Computed values

| Crystal | Space group | Case | Theory | Theoretical band gap E_g [eV] | experimental value |
|---|---|---|---|---|---|
| Sc4InN5 | Immm | +1.5% biaxial strain in the (100) plane, other dimensions held | DFT (PBEsol) | 0.49 | - |
| Cs2Sn2Cl3Br3 | P4mm | - | PBE+D3 | 0.54 | CsSnCl1.5Br1.5 (alloy, Pm-3m): band gap 2.26 eV (diffuse reflectance) |